First-principles data

[r2SCAN] Ru4Ga4Ge4Si (Cmce): V/N = 15 Å3/atom
[HSE06] TlCuThTe3 (Pnma): V/N = 30 Å3/atom
[optB86b-vdW] Ba2IrB (Cmcm): V/N = 36 Å3/atom
[r2SCAN] CsAl(CN2)2 (P4122): V/N = 18 Å3/atom
[r2SCAN+U] PrMoO3 (Pnma): V/N = 13 Å3/atom
[r2SCAN] Al8Si15As9 (P-4m2): V/N = 22 Å3/atom
[r2SCAN+rVV10] InSi2P (P21/m): V/N = 23 Å3/atom
[r2SCAN] AlSiCN (Pmn2_1): V/N = 10 Å3/atom
[r2SCAN+rVV10] zinc-blende BeSe (F-43m): V/N = 17 Å3/atom
[r2SCAN+U] LaCuO3 (Cmcm), spin-unpolarized: V/N = 15 Å3/atom [experiment: LaCuO3 (P4/mmm): volume 11.59 Å³/atom (diffraction)]
[r2SCAN] BaRuGe3 (I4mm): V/N = 21 Å3/atom
[r2SCAN] Ti6Al4C7 (P-6m2): V/N = 11 Å3/atom
[r2SCANh] PbBiCuSnSe4 (R3m): V/N = 26 Å3/atom
[r2SCAN] Os2IrB6 (Cmcm): V/N = 9 Å3/atom
[r2SCAN] filled skutterudite PrRu4P12: V/N = 16 Å3/atom
[r2SCAN] Sr2AuSi3 (Fmmm): V/N = 24 Å3/atom
[r2SCAN] Pr2CuSn4 (Pnma): V/N = 26 Å3/atom
[r2SCAN+rVV10] Li2Ca2GaAlN4 (P2_1): V/N = 11 Å3/atom
[r2SCAN] In3Ge(PF6)3ClF (P1): V/N = 17 Å3/atom
[r2SCAN] ErTaRu2 (Fm-3m): V/N = 17 Å3/atom
[r2SCAN] TiOs7B16 (P-6m2), no spin: V/N = 9 Å3/atom
[r2SCAN] In2SnSe3 (P-3m1): V/N = 26 Å3/atom
[r2SCAN+U] CrHfSbO6 (P4_2nm): V/N = 11 Å3/atom
[r2SCAN] BiTa3S6 (P6_3/mcm): V/N = 21 Å3/atom
[r2SCAN] NaPbMgInSe4 (Imma): V/N = 24 Å3/atom
[r2SCAN] Na4ReO5 (P-1): V/N = 12 Å3/atom
[r2SCAN+rVV10] MgSi2H2Br2 (R-3m): V/N = 21 Å3/atom
[r2SCAN+rVV10] WMoSe2S2 (Pm): V/N = 19 Å3/atom
[r2SCAN] NbCoPb (F-43m): V/N = 18 Å3/atom
[r2SCAN] ZnInON (Pca21): V/N = 14 Å3/atom
[r2SCAN+rVV10] Bi2Sb2Te (R-3m): V/N = 32 Å3/atom
[r2SCAN] Sc2WB6 (P6/mmm): V/N = 9 Å3/atom